Simulation summary

We ran SevenNet-0 (machine-learned potential) on trigonal ordered Mg0.5Hg0.5Se0.5Te0.5 (P3m1) and found that its elastic stiffness c44 is 10.59 GPa, its polycrystalline Poisson's ratio ν (Hill average) is 0.382, its polycrystalline longitudinal elastic wave velocity v_l is 3.048 km/s, its polycrystalline transverse sound velocity is 1.333 km/s and its Debye temperature Θ_D from the average sound velocity is 140.7 K. When W3Mn3B4 (Amm2) (+2% uniaxial strain along [001]) is calculated with DFT (PBEsol), the maximum distance from W to its first-shell neighbors is 2.333 Å and the mean transverse strain ε_trans is -0.493 %. When hexagonal tungsten rhenium telluride (WReTe4) (P-6m2) (on the lattice of TiReTe4) is calculated with rev-vdW-DF2, the average nearest-neighbor distance ⟨d_NN⟩ is 2.731 Å and the avg. NN distance at the W site (6 neighbors) is 2.761 Å. When cubic InP (F-43m) (+1% biaxial strain in the (001) plane, other dimensions held) is calculated with PBEsol+D3(BJ) (remark: without LO-TO splitting), the highest optical phonon frequency at Γ is 303 cm⁻¹. Experimentally, unstrained InP (zinc blende, F-43m) has a highest zone-centre phonon of 305 cm⁻¹ (single crystal, 300 K, Raman scattering). We ran PET-OMat-S (machine-learned potential) on rhombohedral ordered Ga0.25Sc0.25Al0.5N (R-3m) and found that its compression modulus is 219 GPa. When trigonal Ga2NP (P3m1) (at 10 GPa) is calculated with LAK, the theoretical bandgap energy is 0.0 eV. We ran DFT (PBEsol) on tetragonal strontium ruthenium oxide (SrRuO3) (I4/mcm) (remark: doubtful: it includes the strain energy of another functional's geometry) and found that its ΔE (vs. Cmcm phase) is -30.36 meV per atom. We ran DFT (r2SCAN) on tetragonal strontium titanium ruthenium oxide (Sr2TiRuO6) (P4/mmm) (+2.4% biaxial strain in the (100) plane) and found that its atomic volume is 13 Å3/atom. We ran DFT (PBEsol) on rhombohedral intermetallic CsGa7 (R-3m) (-1% uniaxial strain along [0001]) and found that its density of states within about 0.4 eV of the Fermi energy is 0.192 states/eV per atom, its strain-induced change in total energy is 0.783 meV per atom and its uniaxial stress (tension positive) is -0.894 GPa. When rhombohedral PbK4CS (R3m) is calculated with PBE+D3(BJ), the directional harmonic mean hole mass ⟨1/m_h*⟩⁻¹ is 4.963 m_0. We ran DFT (PBEsol) on trigonal intermetallic MnFePtNi (P3m1) (remark: doubtful) and found that its atomic volume is 12 Å3/atom. When orthorhombic yttrium scandium indium nitride (YScIn2N4) (Pmmm) (+3% uniaxial strain along [001]) is calculated with PET-MAD-S 1.6 (machine-learned potential), the atomic volume is 13 Å3/atom. When K2BiSbTe4 (C2/m) (on the lattice of Tl2BiSbTe4) is calculated with PET-MAD-S 1.6 (machine-learned potential), the compression modulus is 32 GPa. When monoclinic magnesium tin oxide (MgSn5O6) (Cm) is calculated with DFT (r2SCAN), the directional harmonic mean hole mass ⟨1/m_h*⟩⁻¹ is 0.784 m_0. When rhombohedral ordered Mg0.2Zn0.8O (R3m) (+0.5% biaxial strain in the (0001) plane) is calculated with SevenNet-0 (machine-learned potential), the strain-induced change in total energy is 0.444 meV per atom and the average in-plane stress (tensile positive) is 1.143 GPa. When a sheet of SnGeSSe (+1% uniaxial strain along a shortest lattice vector) is calculated with PET-OMat-S (machine-learned potential), the strain-induced change in total energy is 0.261 meV per atom and the σ_2D (uniaxial, tensile positive) is 0.377 N/m.